DFT (LDA) run on LiS8 (P-1), 6 GPa finished: theoretical band gap Eg = 0.00 eV
HSE06+D3(BJ) run on P (P2/m) finished: theoretical band gap Eg = 0.00 eV [expt.: P (bulk phosphorene (black phosphorus)): band gap = 0.3 eV (298 K, bulk)]
hybrid DFT (HSE06) run on Cs2Pb2I2Cl3Br (Amm2), +3.6% shear strain between [100] and [001] finished: theoretical band gap Eg = 2.38 eV
evGW0@r2SCAN run on Cd5HgS3Se3 (P3m1) finished: theoretical band gap Eg = 1.22 eV
TASK run on Bi4Al3In (P3m1), constrained to the InAl3Sb4 lattice finished: theoretical band gap Eg = 0.62 eV
hybrid DFT (HSE06) run on MoNbW8 (P-1), (001) biaxial strain, ε = -3% finished: theoretical band gap Eg = 0.00 eV
GW (G0W0 from r2SCAN) run on Ca2SiGeO6 (Pmc21) finished: theoretical band gap Eg = 6.55 eV
DD-r2SCANH run on AlGa3N4 (P3m1), +2.4% biaxial strain in (0001), no Poisson relaxation finished: theoretical band gap Eg = 3.72 eV [expt.: Al0.25Ga0.75N (alloy): optical gap = 4.2 eV (film, nanostructure, 10 K, approximate absorption edge, waveguide layer in GaN quantum dot heterostructure, photoluminescence excitation)]
GLLB-SC run on half-Heusler PtTiGe, (110) biaxial strain, ε = -1.5% finished: theoretical band gap Eg = 1.33 eV
HISS run on SnPdRhHf (F-43m) finished: theoretical band gap Eg = 0.00 eV
hybrid DFT (HSE06) run on TaWSiC3 (P3m1) finished: theoretical band gap Eg = 0.00 eV
DFT-PBEsol run on LuScIn2N4 (I4/mmm), at 8 GPa finished: theoretical band gap Eg = 0.51 eV
HISS run on Zr3BC3 (P4/mmm) finished: theoretical band gap Eg = 0.00 eV
PBEsol+D3 run on PbCdP2 (I-42d) finished: theoretical band gap Eg = 0.00 eV
SCAN0 run on NbYSr2O6 (C2/m) finished: theoretical band gap Eg = 5.94 eV [expt.: NbYSr2O6 (P21/c): band gap = 3.9 eV (powder, diffuse reflectance)]
HISS run on Zn2AgMg (P4/mmm) finished: theoretical band gap Eg = 0.00 eV